DFT results

HSE06 predicts that Ba2AuAs (R-3m) has a V/N of 38.9 Å³/atom. PET-OMat-S+D3(BJ) (machine-learned potential) gives ordered MgSn₀.₅Ge₀.₅N₂ (Pmn2₁, #31) (-1.5% uniaxial strain along [100]) a V/N of 12.7 Å³/atom. PET-OMat-S (machine-learned potential) predicts that Co₃Ga₂Ge (Cmmm, #65) has a V/N of 12.1 Å³/atom. PBEsol predicts that ZrGa2Al3 (P-4m2) has a V/N of 17.7 Å³/atom. PBEsol gives TiSi2O6 (P-31m) a V/N of 8.6 Å³/atom. PBEsol predicts that Ag₂AuGaF₆ (C2/m, #12) has a V/N of 13.9 Å³/atom. r2SCAN gives ZnTiN2 (I-42d) (+1.5% biaxial strain in the (001) plane) a V/N of 12.1 Å³/atom. r²SCAN+D3(BJ) predicts that Bi2Sb2SSeTe4 (Cm) has a V/N of 31.2 Å³/atom. HSE06 predicts that Rb₂Na₂TiTe₄ (C222, #21) has a V/N of 42.6 Å³/atom. PBEsol gives monoclinic hafnium oxide (P2₁/c, #14) (at 6 GPa) a V/N of 11.0 Å³/atom. As measured, HfO2 (P21/c) at ambient pressure has a volume of 11.53 Å³/atom (diffraction). SevenNet-l3i5 (machine-learned potential) predicts that LuAl (Pm-3m, #221) (+0.8% uniaxial strain along [001]) has a V/N of 21.8 Å³/atom. SG4 gives Hf₂ZrRh (P4/mmm, #123) (-0.8% uniaxial strain along [110]) a V/N of 19.2 Å³/atom. PET-OMat-S (machine-learned potential) gives In₂BN₂As (P3m1, #156) a V/N of 16.1 Å³/atom. LDA predicts that Ga₂Al₂N₃As (P3m1, #156) (at 20 GPa) has a V/N of 11.5 Å³/atom. PBEsol predicts that CaSn₂ (Fd-3m, #227) has a V/N of 28.0 Å³/atom. PBEsol predicts that Sr₂AuSb (Fm-3m, #225) has a V/N of 29.2 Å³/atom. SCAN+rVV10 predicts that Fe2P-type palladium silicide has a V/N of 13.8 Å³/atom. Measurements on Pd2Si (P-62m) find a volume of 13.94 Å³/atom (diffraction). r2SCAN gives TlInSeI₆ (I-4, #82) a V/N of 39.1 Å³/atom. PET-OMAD-S+D3(BJ) (machine-learned potential) predicts that ordered In₀.₅Ga₀.₅Sb (P-4m2, #115) (2 + 2 superlattice) has a V/N of 30.3 Å³/atom. HSE06 predicts that MgB₂C₂ (Pnnm, #58) has a V/N of 9.2 Å³/atom. MS1 gives CuScSe₂ (P4/mmm, #123) a V/N of 19.4 Å³/atom. r2SCAN gives YAlO3 (Pnma) (at 6 GPa) a V/N of 9.9 Å³/atom. Measurements on YAlO3 (P63/mmc) at ambient pressure find a volume of 12.34 Å³/atom (diffraction). HSE06 gives AlGa₃N₃As (Cm, #8) a V/N of 13.6 Å³/atom. r2SCAN predicts that Cs2La2ZnCdTe6 (Amm2) has a V/N of 40.4 Å³/atom. MACE-MPA-0+D3(BJ) (machine-learned potential) predicts that BaCd₂Pb₃S₆ (C2/m, #12) has a V/N of 24.9 Å³/atom. vdW-DF-cx predicts that In₃IrAu₂ (P4/mmm, #123) has a V/N of 18.8 Å³/atom. r2SCAN gives MoSbAs (C2/m, #12) a V/N of 19.7 Å³/atom. HSE06 gives PbRuTeO₆ (P312, #149) (at 2.5 GPa) a V/N of 13.9 Å³/atom. vdW-DF3-opt2 predicts that 2H-germanium (-2% uniaxial strain along [1-100]) has a V/N of 22.9 Å³/atom. When unstrained Ge (Fd-3m) is measured, the volume is 22.64 Å³/atom (298 K, diffraction). r2SCAN predicts that ordered Ga₀.₂In₀.₈P₀.₄As₀.₆ (Imm2, #44) (+1% biaxial strain in the (001) plane) has a V/N of 26.4 Å³/atom. optB86b-vdW gives Pd (Fm-3m) (+1.5% biaxial strain in the (111) plane) a V/N of 15.1 Å³/atom. Experimentally, unstrained Pd (Fm-3m) has a volume of 14.75 Å³/atom (diffraction). PET-MAD-S 1.6+D3(BJ) (machine-learned potential) gives Ba₄Ge₃O₁₀ (I4/mmm, #139) (+0.75% uniaxial strain along [110]) a V/N of 13.1 Å³/atom.